Q: What does PBE give for KNaMg2As2 [P4mm] (+1.5% biaxial strain in the (100) plane)?
A: The atomic volume is 26 Å^3/atom.

Task: estimate the PBEsol result for Li2NaBi [Fm-3m, No. 225].
Answer: atomic volume 21 Å^3/atom

Q: What does PBE give for sodium metaborate [Amm2, No. 38]?
A: The atomic volume is 12 Å^3/atom.
In experiments on NaBO2 (R-3c), the volume is 11.08 Å³/atom (diffraction).

Q: What does r2SCAN+D3(BJ) give for HfPtS4 [P2/m, No. 10]?
A: The atomic volume is 20 Å^3/atom.

Task: estimate the PBEsol result for Cu2MnGaTe4 [I-4, No. 82] (biaxial ε∥ = -1.6%, (001) plane).
Answer: atomic volume 26 Å^3/atom

Q: What does PBEsol give for ordered Sn0.5Ge0.5Se0.5S1.5 [P1, No. 1] (-0.5% [001] uniaxial strain)?
A: The atomic volume is 26 Å^3/atom.

Q: What does LAK give for Ta2VN3 [P-6, No. 174]?
A: The atomic volume is 11 Å^3/atom.

Task: estimate the SevenNet-l3i5 (machine-learned potential) result for Cd3InGaO6 [R3m].
Answer: atomic volume 15 Å^3/atom

Task: estimate the Stillinger-Weber (force field) result for CdZnTe2 [P3m1].
Answer: atomic volume 31 Å^3/atom

Q: What does PBE+U give for Cr3Ag4CuO8 [P2, No. 3]?
A: The atomic volume is 12 Å^3/atom.

Task: estimate the PET-MAD-S 1.6 (machine-learned potential) result for AlB4As5 [R3m, No. 160].
Answer: atomic volume 15 Å^3/atom

Task: estimate the PBEsol result for Sr2Co2O5 [P4/mmm, No. 123] (ferromagnetic order).
Answer: atomic volume 12 Å^3/atom
As measured, Sr2Co2O5 (Ima2) has a volume of 13.36 Å³/atom (diffraction).

Task: estimate the WC result for SnHf2SiO8 [Pm].
Answer: atomic volume 11 Å^3/atom

Q: What does MACE-MPA-0 (machine-learned potential) give for ordered Hf0.5Ti0.5SnO4 [P3m1, No. 156] (+1% [0001] uniaxial strain)?
A: The atomic volume is 29 Å^3/atom.

Q: What does PBE give for Sc2InN3 [C2/m, No. 12] (biaxial ε∥ = +0.8%, (001) plane)?
A: The atomic volume is 12 Å^3/atom.

Task: estimate the WC result for HfSn [R-3m, No. 166].
Answer: atomic volume 22 Å^3/atom
When HfSn (P213) is measured, the volume is 21.88 Å³/atom (diffraction).